How well do first-principles methods describe Mn3Al2Si3O12 (Ia-3d)?

Density
- calculated, r2SCAN+U: 4.19 g/cm³
- calculated, r2SCAN+U+rVV10: 4.22 g/cm³
- calculated, HSE: 4.2 g/cm³
- expt.: 4.2 g/cm³ (spessartine, specific gravity)
- expt.: 4.18 g/cm³ (garnet, given as specific gravity)
- expt.: 4.16 g/cm³ (spessartine garnet, natural gem)
- expt.: 4.15 g/cm³ (spessartine garnet)

Static dielectric constant
- calculated, r2SCAN+U, with HSE06's ε∞: 12.6
- expt.: 7.6 (spessartite garnet)

Transverse speed of sound
- calculated, r2SCAN+U: 4.76 km/s
- expt.: 4.723 km/s (garnet, single crystal, 298 K, Hill average of single-crystal constants, resonance)

Volume
- calculated, GGA-PBE: 10.08 Å³/atom
- calculated, DFT-LDA: 9.45 Å³/atom
- calculated, rev-vdW-DF2: 9.92 Å³/atom
- calculated, PBEsol, at 300 K with vibrations, on the crystal relaxed again in that: 9.88 Å³/atom
- calculated, AM05: 9.82 Å³/atom
- calculated, BLYP: 10.33 Å³/atom
- calculated, GGA-PBEsol: 9.76 Å³/atom
- calculated, HSE: 9.79 Å³/atom
- calculated, LAK: 9.92 Å³/atom
- calculated, revTPSS: 9.86 Å³/atom
- calculated, optB88-vdW: 9.96 Å³/atom
- calculated, PBE+U: 10.17 Å³/atom
- calculated, r²SCAN: 9.78 Å³/atom
- calculated, PBE0: 9.79 Å³/atom
- expt.: 9.79 Å³/atom (261 K, diffraction)
- expt.: 9.83 Å³/atom (293 K, diffraction)

Lattice constant a
- calculated, optB88-vdW: 11.68 Å
- calculated, vdW-DF2: 11.87 Å
- calculated, r²SCAN: 11.61 Å
- calculated, vdW-DF-cx: 11.64 Å
- calculated, PBE+U: 11.76 Å
- calculated, HSE: 11.61 Å
- calculated, r2SCAN0: 11.55 Å
- calculated, revTPSS: 11.64 Å
- calculated, revPBE: 11.81 Å
- calculated, PBE0: 11.61 Å
- calculated, GGA-PBE: 11.73 Å
- calculated, GGA-PBEsol: 11.6 Å
- calculated, DFT-LDA: 11.48 Å
- calculated, BLYP: 11.82 Å
- expt.: 11.64 Å (garnet)

Bulk modulus
- calculated, r2SCAN0: 189 GPa
- calculated, GGA-PBEsol: 169 GPa
- calculated, DFT-LDA: 182 GPa
- calculated, HSE: 176 GPa
- calculated, PET-OMat, Reuss's bound at 300 K, on a structure that the potential relaxed and DFT didn't: 152 GPa
- calculated, AM05: 164 GPa
- calculated, r²SCAN: 179 GPa
- calculated, optB88-vdW: 166 GPa
- calculated, B3LYP: 168 GPa
- calculated, PBE0: 177 GPa
- calculated, HSEsol: 185 GPa
- calculated, BLYP: 150 GPa
- calculated, GGA-PBE: 157 GPa
- calculated, RPBE: 146 GPa
- expt.: 170 GPa (spessartine, powder, 298 K, Birch fit with B' fixed at 5, high-pressure X-ray diffraction)
- expt.: 178.8 GPa (spessartite, garnet, single crystal, 298 K, adiabatic, 95 mol% spessartite)
- expt.: 171.8 GPa (spessartine, powder, static compression XRD)

C44
- calculated, SCAN: 91.9 GPa
- calculated, B3LYP: 88.4 GPa
- calculated, optB86b-vdW: 81.8 GPa
- calculated, r2SCAN0: 100 GPa
- calculated, HSE: 91.7 GPa
- calculated, GGA-PBE: 77.7 GPa
- calculated, MS2: 88.8 GPa
- calculated, r²SCAN: 91.5 GPa
- calculated, r2SCAN+rVV10: 92.8 GPa
- calculated, PBE0: 91.8 GPa
- calculated, BLYP: 76 GPa
- calculated, r2SCAN+D4: 93.1 GPa
- calculated, GGA-PBEsol: 80.5 GPa
- calculated, DFT-LDA: 84.7 GPa
- expt.: 95 GPa (295 K, Brillouin scattering)
- expt.: 95.2 GPa (spessartite, garnet, single crystal, 298 K, 95 mol% spessartite)

C12
- calculated, vdW-DF3-opt2: 108 GPa
- calculated, DFT-LDA: 120 GPa
- calculated, GGA-PBE: 102 GPa
- calculated, HSE: 112 GPa
- calculated, revPBE: 96.2 GPa
- calculated, PBE+U: 101 GPa
- calculated, B3LYP: 108 GPa
- calculated, optB86b-vdW: 108 GPa
- calculated, LAK: 112 GPa
- calculated, AM05: 107 GPa
- calculated, SCAN: 113 GPa
- calculated, GGA-PBEsol: 110 GPa
- calculated, vdW-DF2: 96.1 GPa
- calculated, r²SCAN: 114 GPa
- expt.: 113.5 GPa (spessartite, garnet, single crystal, 298 K, 95 mol% spessartite)
- expt.: 114 GPa (295 K, Brillouin scattering)